Computed values

| formula | symmetry | system | theory | remark | result | measured |
|---|---|---|---|---|---|---|
| ZrCl4 | I-42m | - | PET-OMAD-S+D3(BJ) (machine-learned potential) | - | lowest optical phonon at the zone centre (negative if imaginary) 71.54 cm⁻¹ | - |
| HfSiCSn | No. 156 | on the lattice of GeSiCSn | SCAN+rVV10 | - | density of states within about 0.2 eV of the Fermi level 0.151 states/eV per atom; mean Fermi velocity 6.023 10⁵ m/s | - |
| SnCoAg2 | No. 194 | on the lattice of Mg2CoSn | HSE06 | doubtful: the run may have ended in a false, metastable or unconverged electronic or spin state | lowest optical phonon at the zone centre (negative if imaginary) -211.6 cm⁻¹ | - |
| GaIn2NaF6 | No. 225 | - | PBEsol | - | Poisson's ratio (Hill average) 0.394; longitudinal speed of sound in a polycrystal 3.642 km/s; transverse speed of sound in a polycrystal 1.522 km/s; elastic Debye temperature 208.9 K | - |
| Ti5Mg | No. 187 | - | PBEsol+DMFT | - | largest lasting moment of a d shell in the paramagnet 0.188 μB; largest instantaneous moment of a d shell 1.722 μB; mass enhancement of the quasiparticles 1.208 | - |
| In4GaPAs4 | R3m | - | r2SCAN | - | volume 27 Å³/atom | - |
| TiN | - | +1.2% shear strain between [001] and [110] | r2SCAN | - | electron-phonon coupling constant λ 0.755; electrons' mean free path at 300 K 3.766 nm | - |
| RuTi2 | No. 63 | - | r2SCAN | - | formation energy -0.6 eV/atom | - |
| CoNi2Mn | R-3m | - | rev-vdW-DF2 | doubtful: it includes the strain energy of another functional's geometry | formation energy 0.1 eV/atom | - |
| SbNS2Cl6 | Immm | at 1.5 GPa | r²SCAN+D3(BJ) | - | volume 24 Å³/atom | SbNS2Cl6 (Immm) at ambient pressure: volume = 26.22 Å³/atom (diffraction) |
| InCdRbI6 | No. 149 | - | r²SCAN+D3(BJ)-ATM | - | volume 44 Å³/atom | - |
| GaBAs2 | No. 160 | at 7.5 GPa | AM05 | - | volume 17 Å³/atom | - |
| Rh2ZrSr | No. 123 | - | r2SCAN | - | density 7.874 g/cm³; mean distance to the nearest neighbour 2.885 Å; lattice constant a 3.309 Å; lattice constant c 7.410 Å; mean distance from the Rh site to its 5 nearest neighbours 2.811 Å | - |
| wolframite-type GaTaO4 | P2/c | - | MACE-MPA-0 (machine-learned potential) | - | shear modulus (Hill average) 81.20 GPa; Young's modulus (Hill average) 212.6 GPa; Poisson's ratio (Hill average) 0.309; longitudinal speed of sound in a polycrystal 6.088 km/s; transverse speed of sound in a polycrystal 3.201 km/s; elastic Debye temperature 479.3 K | - |
| Mg2HgZnSeTe3 | Cm | - | LDA | doubtful: it includes the strain energy of another functional's geometry | formation energy -0.6 eV/atom | - |
| InPdRhY | No. 216 | - | PBEsol+DMFT | - | largest lasting moment of a d shell in the paramagnet 0.091 μB; largest instantaneous moment of a d shell 1.174 μB; mass enhancement of the quasiparticles 1.067 | - |
| Cs2Al2P2S | C2/m | +2% biaxial strain in the (001) plane, other dimensions held | r2SCAN | without LO-TO splitting | highest zone-center phonon 418 cm-1 | - |
| Li2GeI4 | No. 12 | - | r2SCAN | - | volume 32 Å³/atom | - |
| Mg2SiO4 | No. 164 | +1.5% biaxial strain in the (0001) plane | PBEsol | without LO-TO splitting | highest zone-center phonon 957 cm-1 | unstrained Mg2SiO4 (spinel, Fd-3m): highest zone-centre phonon = 837 cm⁻¹ (powder, micro-Raman) |
| inverse Heusler GaNiMn2 | No. 216 | - | r2SCAN | - | lowest optical phonon at the zone centre (negative if imaginary) 150.7 cm⁻¹ | - |
| ZrGe | No. 63 | +1.5% biaxial strain in the (001) plane | SCAN | - | density of states within about 0.2 eV of the Fermi level 0.319 states/eV per atom; mean Fermi velocity 4.653 10⁵ m/s; energy relative to the unstrained cell 5.788 meV/atom; mean in-plane stress, positive in tension 3.267 GPa | - |
| YCd5 | F-43m | - | PBEsol | - | volume 22 Å³/atom | - |
| Pd5Ge | No. 12 | on the lattice of Cu5Ge | r2SCAN | - | density of states within about 0.2 eV of the Fermi level 0.595 states/eV per atom | - |
| Ga2ZnCu2Mg | No. 164 | on the lattice of MgIr2ZnGa2 | BEEF-vdW | - | density of states within about 0.2 eV of the Fermi level 0.293 states/eV per atom | - |